Computed values

| formula | space group | functional | remark | result | expt. |
|---|---|---|---|---|---|
| AgSbSeS | #216 | r²SCAN | - | theoretical band-gap energy 0.42 eV | - |
| AsSeI | #156 | r2SCAN+rVV10 | - | net magnetization 0.00 μ_B/atom | - |
| sulvanite-type Cu₃TaS₄ | #215 | HSE | - | theoretical band-gap energy 2.91 eV | optical gap = 2.7 eV (at an unstated temperature, by optical absorption) |
| KHg(CO₃)F | #174 | DD-r2SCANH with spin-orbit coupling | - | theoretical band-gap energy 5.02 eV | - |
| Tl₂CaS₂ | #164 | r2SCAN+rVV10 | - | volume per atom 27.4 A^3/atom | - |
| Hf2BiH2 | P-3m1 | rev-vdW-DF2 | - | net magnetization 0.00 μ_B/atom | - |
| La₂Os₂I | #166 | r2SCAN+rVV10 | - | net magnetization 0.00 μ_B/atom | - |
| Fe₃GaN | #166 | r²SCAN | - | r.m.s. velocity on the Fermi surface 2.34 10⁵ m/s; ω_p↑² − ω_p↓² (↑ majority spin, ↓ minority spin) 0.0 eV² | - |
| TlLaSe₂ | #166 | DD-r2SCANH with spin-orbit coupling | - | offset of the lowest direct gap above the band gap computed with DD-r²SCANH 0.50 eV | - |
| Li2Si6O13 | Aem2 | r2SCAN+rVV10 | - | ΔH_f -2.95 eV atom⁻¹ | - |
| Hf₄N₅ | #87 | r²SCAN | - | volume per atom 12.6 A^3/atom | - |
| TiGeO₄ | #30 | r²SCAN | - | net magnetization 0.00 μ_B/atom | - |
| InRhF₆ | #148 | r2SCAN+rVV10 | - | density 5.45 g cm⁻³; energy above the convex hull of competing phases 24 meV per atom; cohesive energy of the solid 4.04 eV atom⁻¹ | - |
| NaZnSb | #129 | PBEsol, Reuss's bound at 300 K | - | PBEsol Reuss bulk modulus K_R at 300 K 30 GPa | - |
| LaBiNb₂O₈ | #5 | GGA-PBEsol | without LO-TO splitting | maximum zone-center phonon frequency (no LO-TO splitting) 758 cm⁻¹ | - |
| CsAsO2 | I-4 | r²SCAN | - | ΔH_f -1.62 eV atom⁻¹ | - |